Simulation summary

Crystal; Space group; System; Theory; Remark; Resistivity ρ at 300 K [μΩ·cm]; measured
trigonal Zr2HfCN2; P-3m1, #164; -; DFT-PBEsol; -; 13.8; -
Cu (copper); -; (001) in-plane biaxial strain of -0.8%; DFT-PBEsol; -; 1.6; unstrained Cu (fcc, Fm-3m): resistivity = 1.72 μΩ cm (293 K)
rock-salt titanium monocarbide; Fm-3m, #225; (001) in-plane biaxial strain of -0.8%; DFT-r2SCAN; -; 11.2; unstrained TiC (Fm-3m): resistivity = 68 μΩ cm (295 K, handbook value)
cubic intermetallic Ag3Sn; Pm-3m, #221; -; DFT-PBEsol; -; 7.2; Ag3Sn (Cu3Ti type (oP8), Pmmn): resistivity = 12.5 μΩ cm
L12 ScGa3; Pm-3m, #221; -; DFT-PBEsol; -; 12.2; -
hR3-calcium disilicide; -; uniaxial strain ∥ [11-20]: -1.2%; DFT-PBEsol; -; 33.9; unstrained CaSi2 (3-layer polytype, R-3m): resistivity = 33.2 μΩ cm (polycrystal, 273 K)
delta′-niobium mononitride; P6_3/mmc, #194; (0001) in-plane biaxial strain of -1%; DFT-r2SCAN; -; 17.9; unstrained NbN (phase not stated): resistivity = 58 μΩ cm
rhombohedral intermetallic Li3Al2; R-3m, #166; at the lattice parameters of Li3In2; DFT-r2SCAN; -; 20.5; -
tetragonal intermetallic ScAu2; I4/mmm, #139; -; DFT-PBEsol; -; 9.6; -
cubic lanthanum dihydride; -; (001) in-plane biaxial strain of -0.5%; DFT-r2SCAN; -; 21.4; unstrained LaH2 (Fm-3m): resistivity = 30 μΩ cm (295 K)
blue gold (AuIn2); -; -; DFT-r2SCAN; -; 7.8; resistivity = 8 μΩ cm (295 K, quoted from Jan et al.)
Ag3In; P-3m1; -; DFT-r2SCAN; -; 5.6; -
L12 YIn3; -; (001) in-plane biaxial strain of +1%; DFT-PBEsol; -; 13.2; unstrained YIn3 (Pm-3m): resistivity = 8 μΩ cm (single crystal, 295 K, four-wire resistance)
211 MAX phase Nb2AlC; -; +3.6% [0001] uniaxial strain, lateral dimensions fixed; DFT-PBEsol; -; 18.1; unstrained Nb2AlC (211 MAX phase, P63/mmc): resistivity = 39 μΩ cm (300 K)
tetragonal intermetallic MoAl2; P4/mmm, #123; -; DFT-r2SCAN; -; 18.4; MoAl2 (phase not stated): resistivity = 241 μΩ cm (293 K)
B1 yttrium arsenide; -; -; DFT-r2SCAN; doubtful; 34.7; -